Computed values

## ordered In$_{0.5}$Ga$_{0.5}$N (R-3m, #166), +2% [0001] uniaxial strain
DFT (PBEsol) results
volume per atom: 11.1 Å3/atom

## rock-salt PbSe (Fm-3m), +1.5% uniaxial strain along [001]
WC results
volume per atom: 29.3 Å3/atom
lab value: unstrained PbSe (Fm-3m): volume 28.67 Å³/atom (298 K, diffraction)

## MgC$_{2}$ (I4/mmm, #139)
PET-MAD-S 1.6 (machine-learned potential) results
volume per atom: 12.4 Å3/atom

## InCuAu (F-43m, #216)
DFT (PBE) results
volume per atom: 21.0 Å3/atom